Calculated properties

infinite-layer SrCuO2 (space group P4/mmm)
functional: HSE06+D3
calculated least direct gap: 2.75 eV
density: 5.98 g/cm³
expt.: SrCuO2 (Cmcm): optical gap 1.42 eV (roughly, for light polarised along the Cu–O chains, at 300 K, by optical absorption and photoreflectance, on a single crystal), density 5.32 g/cm³ (single crystal, X-ray density)